Simulation summary

With DFT-r2SCAN, we obtain for B8 Br3 Ir6 Pd2 [P-1, no. 2] a net spin moment of 0.00 μB/atom.

Calculations on Co2 Sn1 Te1 Ti2 [P-4m2, no. 115] with r²SCAN+rVV10 yield an incompressibility of 153 GPa.

Calculations on Ag1 Pt3 Sn4 [P-3m1, no. 164] with DFT-r2SCAN yield an average volume per atom of 21.1 Å^3/atom.

With DFT-PBEsol, we obtain for A15 Mo3Ir a mass density of 13.23 g/cm^3, a signed distance to the hull of all other phases (positive above) of 71 meV atom⁻¹ and an electronic DOS g(EF) of 1.22 per eV per atom.

With DFT-r2SCAN, we obtain for cubic perovskite CsHgF3 a mass density of 6.72 g/cm^3, a signed distance to the hull of all other phases (positive above) of -15 meV atom⁻¹ and an atomization energy per atom of 2.96 eV per atom.

Calculations on Ca3 F11 Ta1 [P-1, no. 2] with DFT-HSE06 yield a calculated E_gap of 7.09 eV.

With DFT-r2SCAN, we obtain for Pb2AlTaO6 [Fm-3m] a heat of formation of -2.43 eV per atom.

With the study of adsorption in HSE06+D4 (starting from r²SCAN's structures), we obtain for a (10-10)-oriented surface of hexagonal cobalt(II) oxide an adsorption energy E_ads of H2O calculated using HSE06 with the D4 dispersion correction of -1.31 eV, an adsorption energy E_ads of NH3 calculated using HSE06 with the D4 dispersion correction of -1.47 eV and an adsorption energy of H2O relative to that of NH3 at the HSE06-D4 level of 0.15 eV.

Calculations on Hf5 N4 Sc1 [C2/m, no. 12] with DFT-r2SCAN yield a ΔE_H* (r2SCAN) of -1.01 eV.

Calculations on Ca1 O6 Sn1 Te1 [P312, no. 149] (ion: Mn2+) with a hybrid's calculation of manganese's light (HSE06 ΔSCF on r²SCAN+U's structure, scaled to measurement) yield a Mn²⁺ emission energy of 2.49 eV.

Calculations on Ca2ZnTiO5 [Ima2] with DFT-r2SCAN yield a G of 59 GPa and a Young's modulus of 154 GPa.

With DFT-r2SCAN, we obtain for W2O5 [C2/c] a heat of formation of -2.18 eV per atom. In the lab, W2O5 (phase not stated) shows a formation enthalpy of -1402.6 kJ/mol, or -2.0767 eV/atom (298 K).

Calculations on Pd5Bi [C2/m] with DFT-r2SCAN yield a mass density of 12.52 g/cm^3, a signed distance to the hull of all other phases (positive above) of -9 meV atom⁻¹, an atomization energy per atom of 3.99 eV per atom and an electronic DOS g(EF) of 0.44 per eV per atom.

Calculations on Cr1 O6 Sb1 Sn1 [P4_2nm, no. 102] with DFT-r2SCAN yield a net spin moment of 0.00 μB/atom.

Calculations on RbBe2(BO3)F2 [R32] with DD-RSH-CAM with spin-orbit coupling yield a calculated E_gap of 11.38 eV. Measurements on RbBe2(BO3)F2 (R32) find an optical gap of 8.18 eV (UV absorption edge).

Calculations on sodium hexafluoroscandate (Na3ScF6) [Ia-3, no. 206] with r²SCAN+rVV10 yield a heat of formation of -3.54 eV per atom.

Calculations on Zn3Sn2O7 [Cmc21] with the study of doping limits (r²SCAN, against HSE06's band edges) yield an n-type doping limit below the CBM of -0.81 eV, a Fermi-level limit for hole doping, measured upward from the top of the valence band of 1.90 eV and a doping limit (lesser of n-type and p-type) of -0.81 eV.

With r²SCAN+rVV10, we obtain for B2 Bi2 Ca1 O7 [Pnma, no. 62] an average volume per atom of 12.5 Å^3/atom.

Calculations on Ba3 O6 Y2 [R-3c, no. 167] with r²SCAN, quasi-harmonic to first order yield a mean linear thermal expansion coefficient at room temperature from r2SCAN of 13.7 10⁻⁶/K, an average linear thermal expansion coefficient from 300 to 1000 K calculated with r2SCAN of 14.5 10⁻⁶/K, a mode-averaged Grüneisen parameter at room temperature calculated with the r²SCAN functional of 1.57, an isochoric temperature derivative of pressure at room temperature from r2SCAN of 3.17 MPa/K, a coefficient of thermal expansion αa in the a direction at room temperature calculated with r2SCAN of 16.0 10⁻⁶/K and an axial thermal expansivity along b at room temperature from r²SCAN of 16.0 10⁻⁶/K.

With r²SCAN+rVV10, we obtain for S14 Se5 Ta10 [R3, no. 146] a mass density of 7.75 g/cm^3, a signed distance to the hull of all other phases (positive above) of 4 meV atom⁻¹, an atomization energy per atom of 5.99 eV per atom and an electronic DOS g(EF) of 0.31 per eV per atom.

Calculations on the (310) surface of Zn4As2Se [I-42d] with r²SCAN+rVV10 yield a γ_surf of 0.57 J/m^2.

With DFT-r2SCAN, we obtain for a (100)-oriented surface of Ba8 O6 Si1 [I4/mmm, no. 139] a γ_surf of 0.45 J/m^2.

With DFT-r2SCAN, we obtain for Al1 Co4 Fe3 [Im-3m, no. 229] a heat of formation of -0.29 eV per atom.

With DFT-HSE06, we obtain for Y3SiN4H [I4/mcm] a calculated E_gap of 2.75 eV.

With DFT-r2SCAN, we obtain for Ca1 N2 Th1 [R-3m, no. 166] a G of 74 GPa and a Young's modulus of 186 GPa.

With r²SCAN+rVV10, we obtain for Ba(O2)2 [C2/m] (no spin) a heat of formation of -1.30 eV per atom.

Calculations on a (0001)-oriented surface of ordered W0.5Mo0.5Se1.5S0.5 [P-3m1, no. 164] with r²SCAN+rVV10 (remark: about 0.8 eV less on a face of like energy) yield a VBM depth below vacuum (semi-local functional) of 5.35 eV and a semilocal EA of 4.76 eV.

Calculations on As1 Hf2 Si3 [Amm2, no. 38] with DFT-r2SCAN yield a calculated E_gap of 0.00 eV.

With DFT-r2SCAN, we obtain for BaOs2P2 [I4/mmm] a G of 53 GPa and a Young's modulus of 136 GPa.

With r²SCAN+rVV10, we obtain for F6 Li1 Pd1 [R-3, no. 148] a mass density of 4.24 g/cm^3, a signed distance to the hull of all other phases (positive above) of -8 meV atom⁻¹ and an atomization energy per atom of 3.18 eV per atom.

Calculations on the (10-10) surface of Nb3W2Si3C [P63/mcm] (sites: 2) with RPA, on RPBE's structures yield a CO adsorption energy (RPA) of -1.32 eV.

Calculations on As1 Ga1 S1 Se1 Zr2 [P-4m2, no. 115] with DFT-r2SCAN yield a net spin moment of 0.00 μB/atom.